DFT results

Formula, Symmetry, System, Method, V/N [A^3/atom], experiment
Zr2Ti2CrN5, Immm, +4.5% uniaxial strain along [100], PET-OMat-S (machine-learned potential), 10.9, -
ordered PdNiGe0.5Si1.5, Pm, -1.5% uniaxial strain along [001], PBE, 14.0, -
ordered W0.75Mo0.25O3, P4, +2% uniaxial strain along [001], SevenNet-0 (machine-learned potential), 14.5, -
ordered Cd0.5Zn0.5S0.75Se0.25, P3m1, -, r2SCAN+rVV10, 22.9, -
Ti4ZnGeC2, P-6m2, -, PBE, 13.7, -
ordered Mg0.25Cd0.25Zn0.5O, Pm, -, PBE, 13.4, -
InAl7, P4/mmm, -, r²SCAN, 17.2, -
PdPtTe2, Pmmm, -, PBE, 28.2, -
Y2Pt2BiSb, R3m, -, PBEsol, 23.8, -
Ba3Sn2, P43212, -1% uniaxial strain along [001], PBEsol, 37.9, -
HgZn2SeTe2, P3m1, +3% biaxial strain in the (10-10) plane, PBEsol, 29.1, -
ordered Ga1.5Al0.5O3, R3, -, PBE, 9.8, -
ordered Hf0.5Zr0.5NbSi2, Pmmm, at 10 GPa, PBEsol, 15.3, -
Nb5P6, P63/mcm, -, PET-OMat-S (machine-learned potential), 17.2, -
Si6C5Ge, P3m1, -, r2SCAN+rVV10, 12.3, -
SnGeSc2Te5, R3m, -, rev-vdW-DF2, 30.0, -
cubic LaGaO3, -, -, r²SCAN, 11.7, LaGaO3 (Pnma): volume = 11.78 Å³/atom (diffraction)
GeSi5, P3m1, -, PBE, 20.9, -
LiAlI4, I41md, -, PET-OMat-S+D3(BJ) (machine-learned potential), 36.3, -
InGa2PAs2, P3m1, -3.6% uniaxial strain along [1-100], PBE, 24.2, -
PdAu, R-3m, -0.5% biaxial strain in the (10-10) plane, PBEsol, 15.7, -
SnSi11, C222, -, PBEsol, 16.0, -
CaCu5-type NdPt5, -, +1% uniaxial strain along [0001], SevenNet-l3i5 (machine-learned potential), 18.9, unstrained NdPt5 (P6/mmm): volume = 18.12 Å³/atom (diffraction)
Ga4Sb3N, P-43m, -, PET-OMat-S (machine-learned potential), 24.4, -
WNbO4, P-421m, -, PBE, 11.7, -
TaNb2C3, Immm, -, PET-OMAD-S (machine-learned potential), 11.0, -
RbAlO2, Fd-3m, +3% biaxial strain in the (110) plane, PBE, 17.4, unstrained RbAlO2 (Fd-3m): volume = 15.47 Å³/atom (diffraction)
ordered W0.375Mo0.625N, Pmm2, Pmm2 order with 44% unlike pairs, r²SCAN, 10.0, -
BaAlGeH, P3m1, -0.75% uniaxial strain along [0001], PBEsol, 20.5, "unstrained BaAlGeH (P3m1): volume = 21.32 Å³/atom (300 K, diffraction)"
TiCu, P3m1, -, MACE-MPA-0 (machine-learned potential), 14.5, TiCu (P4/mmm): volume = 14.08 Å³/atom (diffraction)
SnGe5Se6, Pm, -, PBEsol, 22.8, -
MnCoPdNi, Pmm2, -, PBE, 12.8, -